DFT results

Task: estimate the DFT-PBEsol result for Pd_Co in fluorite-type cobalt disilicide (Fm-3m) (1-in-8 replacement).
Answer: density of states within about 0.4 eV of the Fermi energy 0.305 states/eV per atom

Q: What does DFT-PBE give for monoclinic yttrium niobate (P2/c) (remark: doubtful: it includes the strain energy of another functional's geometry)?
A: The formation energy is -3.2 eV per atom.

Q: What does PBE+D3(BJ) give for a 2D sheet of monoclinic Sn5MgO6 (Cm) (thickness of 2 layers)?
A: The average nearest-neighbor distance is 2.131 Å, the thickness excluding van der Waals radii is 7.097 Å and the mean spacing of neighbouring layers is 4.704 Å.

Task: estimate the WC result for La substituting for Zr in ZrO2 (Ccce) (under +1.5% of biaxial strain in the (110) plane, 1 in 8).
Answer: net spin magnetization integrated over the cell 1 Bohr magnetons and maximum local spin moment 0.092 Bohr magnetons

Q: What does DFT (LDA) give for hexagonal ZnMgO2(11-20) (P-6m2) (thickness t = 8.8 Å)?
A: The valence band maximum below the vacuum level is 4.9 eV.

Task: estimate the revPBE result for Fe2SeO6 (P42/mnm) (remark: not the ground state).
Answer: density of states within about 0.4 eV of the Fermi energy 0.461 states/eV per atom, spin polarisation in the vicinity of the Fermi level -46.37 % and maximum local spin moment 1.248 Bohr magnetons

Task: estimate the DFT-PBE result for a slab cut parallel to the (010) plane of Pt2GeSi (thickness: approx. 12 Å, indexing: ordered cell, substitution: Sn for outermost Ge).
Answer: average nearest-neighbor distance 2.438 Å, thickness excluding van der Waals radii 11.18 Å and nearest-neighbour distance from a substitution site to the rest of the slab 2.738 Å

Task: estimate the RPBE result for monoclinic Al4ZrBaSiGe3 (Pm) (remark: doubtful: it includes the strain energy of another functional's geometry).
Answer: energy of mixing ΔE_mix (reference states: BaZrAl4Ge4 and BaZrAl4Si4, both in space group P2/m) 4.009 meV per atom

Task: estimate the DFT-PBEsol result for a slab cut parallel to the (111) plane of rhodium (film thickness ~11 Å).
Answer: work function Φ 5.3 eV

Task: estimate the LAK result for cubic aluminum nitride(110) (F-43m) (thickness t = 4.7 Å).
Answer: calculated lowest direct band-gap energy E_dir 2.782 eV
In experiments on AlN (F-43m), the smallest direct gap is 5.93 eV (film, spectroscopic ellipsometry).

Task: estimate the PET-MAD-S 1.6 (machine-learned potential) result for tetragonal Ti2ZrN3(110) (I4/mmm) (thickness t = 8.7 Å).
Answer: γ_surf 1.3 J/m^2

Q: What does SevenNet-l3i5 (machine-learned potential) give for tetragonal tungsten disilicide(110) (I4/mmm) (thickness t = 9.0 Å)?
A: The γ_surf is 1.7 J/m^2.

Q: What does HSE06@PBE give for phenacite-type germanium nitride(0001) (thickness t = 6.2 Å)?
A: The calculated energy gap is 2.4 eV.

Task: estimate the PBE+D3(BJ) result for trigonal GaIn3TeSe3 (P3m1).
Answer: formation energy -0.4 eV per atom

Task: estimate the DFT-PBE result for tetragonal Mn2BaP2(101) (I4/mmm) (thickness t = 3.6 Å).
Answer: net magnetization 1.2 Bohr magnetons per atom

Q: What does DFT-PBE give for L12 In3Sc(111) (thickness t = 10.3 Å) (remark: doubtful: it includes the strain energy of another functional's geometry)?
A: The γ_surf is 0.5 J/m^2.

Q: What does revTPSS give for orthorhombic AlInSc3N5(010) (Imm2) (thickness t = 6.7 Å)?
A: The electron affinity is 2.9 eV.

Task: estimate the DFT-PBEsol result for monoclinic Al6PSb4As (Pm).
Answer: atomic volume 27 Å3/atom

Task: estimate the MACE-MPA-0 (machine-learned potential) result for cubic ZnCoRuGe (F-43m).
Answer: modulus of rigidity (Hill average) 66.08 GPa, polycrystalline Young's modulus (Hill) 177.7 GPa, c11 268.8 GPa, c12 150.9 GPa, c44 71.32 GPa and ν_VRH 0.344

Q: What does DFT-PBE give for TaNbP2 (C2)?
A: The mean separation ⟨d⟩ between phosphorus and its 6 closest neighbors is 2.542 Å.

Q: What does DFT-HSE06 give for AgTaS3 (Pnma)?
A: The calculated max. energy gap near E_F is 1.204 eV and the calculated energy gap between occupied and unoccupied states is 1.204 eV.

Q: What does DFT-PBE give for neutral V_Ge (site 4 of 9) in trigonal Ge3Si (P3m1) (36-atom host supercell)?
A: The average outward relaxation of the first-neighbor shell around the defect is -0.359 Å and the displacement d_max of the most displaced host atom is 0.433 Å.

Q: What does r²SCAN+D3(BJ) give for cubic boron antimonide(110) (thickness t = 7.4 Å)?
A: The electron affinity is 4.6 eV.

Task: estimate the DFT-PBE result for orthorhombic zinc tin nitride(100) (Pca2_1) (thickness t = 11.8 Å).
Answer: γ_surf 1.1 J/m^2